Calculated properties

According to GGA-PBE, AlGaO3 (R3c, #161) has a V/N of 9.5 A^3/atom.
At the GGA-PBE level, Cl_O (next to 1 Ir and 2 Pt) in IrO4Pt (P-42_1m, #113) (substitution level 1/16) shows a D(E) averaged from about 0.4 eV below to about 0.4 eV above E_F of 0.594 states/eV per atom.
According to GGA-PBE, CaLa (Pm-3m, #221) has a V/N of 39.1 A^3/atom.
At the r²SCAN level, ordered In0.5Al0.5BP2 (Amm2, #38) shows a density of 3.537 g/cm^3, an average nearest-neighbor distance ⟨d_NN⟩ of 2.145 angstrom, a lattice constant a of 3.539 angstrom, a b lattice parameter of 7.085 angstrom, a c-axis length of 21.52 angstrom and a mean interatomic distance between boron and its 4 nearest neighbouring atoms of 2.072 angstrom.
At the HSE03 level, BrCrS (Pmmn, #59) shows a maximum local spin moment of 3.046 μ_B. When it is measured, the ordered moment is 3.09 μB (orthorhombic FeOCl-type, for Cr, 1.8 K, neutron powder diffraction).
At the r²SCAN level, Cr2O4Zn (I4_1/amd, #141) shows a lattice constant a of 5.915 angstrom and a c-axis length of 8.268 angstrom. As measured, it has a = 5.888, c = 8.309 Å (5.4 K, synchrotron X-ray powder diffraction).
At the SevenNet-l3i5+D3(BJ) (machine-learned potential) level, a 2D slab of BiSbSeTe2 (R3m, #160) (2L) shows an energy of cleavage of 0.42 J m⁻².
According to HSE06, 2H-Si0.5Ge0.5 has a calculated E_g of 1.04 eV. In the lab, Si0.5Ge0.5 (alloy, amorphous) shows an optical gap of 1.43 eV (film, hydrogenated a-Si,Ge:H, about 50 at.% Ge, magnetron sputtered, Tauc plot).
According to PET-OMat-S (machine-learned potential), the (100) surface of HfTiGe2Si2 (C2) (8.8 Å film) has a specific surface energy of 1.40 J m⁻².
According to GGA-PBE, the (11-20) surface of hexagonal MnNiGe (P63/mmc) (8.2 Å film) has a magnetic moment per atom of 1.10 μ_B/atom.
At the GGA-PBE level, a thin (10-10)-oriented layer of NZr (about 8 Å thick, with arsenic in place of the outermost nitrogen) shows a workfunction of 4.79 eV.
According to GGA-PBEsol, a (11-20) slab of Al2NP (R3m, #160) (film thickness 5.2 Å) has a specific surface energy of 0.89 J m⁻².
According to PW91, pyrochlore Lu2O7Zr2 (Fd-3m, #227) has a harmonic mean of the directional hole effective masses of 1.211 m_e.
At the GGA-PBEsol level, a (001) slab of rock-salt GdSb (film thickness 15.3 Å) (remark: doubtful) shows a D(E) averaged from about 0.2 eV below to about 0.2 eV above E_F of 0.130 states/eV per atom and a spin polarisation near the Fermi level of 23.81 %.
According to r²SCAN, v_N^{0} (site 9 of 16) in GeN4Si2 (P1, #1) (relative to the pure elements, supercell of 28 atoms) has a defect formation energy of 4.59 eV.
According to LDA, Bi_Se in HfSeTe (P3m1, #156) (substitution level 1/9) has a D(E) averaged from about 0.4 eV below to about 0.4 eV above E_F of 0.317 states/eV per atom.
At the r²SCAN level, the (11-20) surface of Ca2Zn2S3Se (P3m1) (6.3 Å film) shows an electron affinity of 2.56 eV.
According to r²SCAN, a (111) slab of Rh (film thickness 11.1 Å) has a D(E) averaged from about 0.2 eV below to about 0.2 eV above E_F of 1.561 states/eV per atom.
At the GGA-PBE level, v_S^{0} in a sheet of S2Sn (supercell size: 36 atoms, chemical potential limit: Sn-rich) (remark: doubtful: it includes the strain energy of another functional's geometry) shows a defect formation energy of 1.01 eV.
According to LDA (VWN), Pt2Sn3 (P6_3/mmc, #194) has a D(E) averaged from about 0.4 eV below to about 0.4 eV above E_F of 0.338 states/eV per atom.
At the GGA-PBE level, a (010) slab of NbO5V (Cm, #8) (film thickness 3.7 Å) shows a calculated E_g of 2.27 eV.
According to GGA-PBEsol, ordered Ga0.2Al0.8As (Imm2, #44) has a lattice constant a of 4.025 angstrom, a b lattice parameter of 20.10 angstrom, a c-axis length of 5.680 angstrom, a density of 3.990 g/cm^3, an average nearest-neighbor distance ⟨d_NN⟩ of 2.461 angstrom and a minimum interatomic distance of 2.459 angstrom.
According to Stillinger-Weber (force field), CdHg2Se3 (P3m1, #156) has a V/N of 28.0 A^3/atom.
According to revPBE, a (10-10) slab of NRe2 (P6_3/mmc, #194) (film thickness 7.4 Å) has a workfunction of 4.98 eV.
At the GGA-PBE level, Re (Cmcm, #63) shows a calculated E_g of 0.00 eV. When Re (phase not stated) is measured, the band gap is 0 eV (a metal, no gap).
According to LDA, a (001) slab of CdO (Fm-3m, #225) (film thickness 7.1 Å) (remark: doubtful: it includes the strain energy of another functional's geometry) has a specific surface energy of 0.86 J m⁻². Experimentally, CdO (Fm-3m) has a mean surface energy of 0.5 J/m² (rough surface enthalpy from heat of dissolution of powder, heat of solution calorimetry).
According to PET-OMAD-S (machine-learned potential), In substituting for Mg (16-fold site) in Mg16ScAl12 (I-43m) (1 in 16) has a ΔE_sub of 0.05 eV.
According to GGA-PBEsol, Se_P (site 1 of 5) in AsGa6P5 (P3m1, #156) (substitution level 1/15) has a ΔE_sub of 0.70 eV.
At the GGA-PBE level, a (010) slab of diaspore (AlHO2) (Pnma, #62) (film thickness 7.1 Å) shows a VBM depth below vacuum of 6.51 eV.
According to GGA-PBEsol, CuNi (P4/mmm, #123) has a V/N of 10.8 A^3/atom.
According to GGA-PBE, a (001) slab of rutile GeO2 (P4_2/mnm, #136) (film thickness 10.2 Å) has an electron affinity of 6.47 eV.
According to GGA-PBEsol, a (010) slab of GeSi2 (Imma, #74) (5.8-Å-thick slab passivated with hydrogen) has a VBM depth below vacuum of 4.55 eV.